Simulation summary

When L12 Al3Ti (space group Pm-3m) (uniaxial strain ∥ [110]: -0.5%) is calculated with PET-OMAD-S (machine-learned potential) (remark: without LO-TO splitting), the highest Γ-point phonon frequency is 340 cm⁻¹.
When BiSbV2O8 (space group P2) is calculated with r2SCAN (remark: without LO-TO splitting), the highest Γ-point phonon frequency is 902 cm⁻¹.
When MoO8V2 (space group Cmm2) (+2% equibiaxial strain in (001), other strain components zero) is calculated with PBEsol (remark: without LO-TO splitting), the highest Γ-point phonon frequency is 960 cm⁻¹.
We ran PBEsol on K2Se4TaTl (space group I-42m) (keeping the Rb2TlTaSe4 lattice) (remark: without LO-TO splitting) and found that its highest Γ-point phonon frequency is 268 cm⁻¹.
We ran PET-OMat-S (machine-learned potential) on PtCoO2 (space group R-3m) (-1.5% biaxial strain in the (10-10) plane) (remark: without LO-TO splitting) and found that its highest Γ-point phonon frequency is 728 cm⁻¹. In experiments on unstrained PtCoO2 (delafossite, R-3m), the highest zone-centre phonon is 728 cm⁻¹ (A1g, highest of Raman-active modes only, Raman scattering).
When Pb2SSe2Sn (space group P-3m1) (+2% equibiaxial strain in (10-10), other strain components zero) is calculated with PBEsol (remark: without LO-TO splitting), the highest Γ-point phonon frequency is 194 cm⁻¹.
When SrTe (space group P63/mmc) is calculated with r2SCAN (remark: without LO-TO splitting), the highest Γ-point phonon frequency is 165 cm⁻¹.
We ran r2SCAN on Y2ZrO3 (space group I4/mmm) (on the lattice of Y2ZrN3) (remark: without LO-TO splitting) and found that its highest Γ-point phonon frequency is 449 cm⁻¹.
When ordered Mg0.25Zn0.75Se0.75Te0.25 (space group Amm2) ((001) plane strained biaxially by +1.5%) is calculated with PBEsol (remark: without LO-TO splitting), the highest Γ-point phonon frequency is 275 cm⁻¹.
When BaBi (space group P-62m) is calculated with PBEsol (remark: without LO-TO splitting), the highest Γ-point phonon frequency is 108 cm⁻¹.
When Mn3SnGe2 (space group P6/mmm) is calculated with SevenNet-l3i5 (machine-learned potential) (remark: without LO-TO splitting), the highest Γ-point phonon frequency is 301 cm⁻¹.
We ran r2SCAN on CN (space group Pnnm) ((010) plane strained biaxially by +1%) (remark: without LO-TO splitting) and found that its highest Γ-point phonon frequency is 1329 cm⁻¹. When unstrained CN (Pbca) is measured, the highest zone-centre phonon is 2340 cm⁻¹ (20 K, Raman spectroscopy).